Simulation summary

cobalt distannide [No. 225], (001) biaxial strain, ε = +0.5% / optB88-vdW / V/N: 21.0 Å^3/atom; vs measured: unstrained CoSn2 (I4/mcm): volume 18.42 Å³/atom (diffraction)
La2CuNiSb2 [No. 187] / HSE / density of electronic states g(E) within roughly 0.2 eV on either side of the Fermi level: 0.699 states/eV per atom
SrRhGa [No. 129], +1.5% biaxial strain parallel to (001), zero out-of-plane strain / HSE / computed band gap: 0.00 eV
ordered In0.75Al0.25P [No. 6] / r²SCAN / V/N: 24.3 Å^3/atom
Ca3S2Se [No. 164] / PET-OMat-S (machine-learned potential) / bulk modulus B_0: 54 GPa
LiAuH2 [R-3m] / GGA-PBEsol (remark: without LO-TO splitting) / highest Γ-point phonon frequency: 2002 cm⁻¹
InSiS3 [No. 162] / HSE06+D3 (remark: without LO-TO splitting) / highest Γ-point phonon frequency: 606 cm⁻¹
ordered Ir2NiAl0.5In2.5 [No. 139] / MACE-MPA-0 (machine-learned potential) / ΔE_f: -0.17 eV/atom
HfTiN2 [I41/amd] / GGA-PBEsol / density of electronic states g(E) within roughly 0.2 eV on either side of the Fermi level: 0.375 states/eV per atom / G_VRH: 179.4 GPa / Young's modulus E in the Hill approximation: 444.5 GPa / C11: 632.0 GPa / C12: 113.4 GPa / C13: 115.4 GPa
scandium orthoniobate [No. 12] / LC-ωPBE / V/N: 13.5 Å^3/atom
NbTi3C4 [No. 65] / GGA-PBEsol / density of electronic states g(E) within roughly 0.2 eV on either side of the Fermi level: 0.254 states/eV per atom
TiMoGe [No. 129] / GGA-PBEsol / lowest optical phonon frequency at Γ (imaginary shown as negative): 64.73 cm⁻¹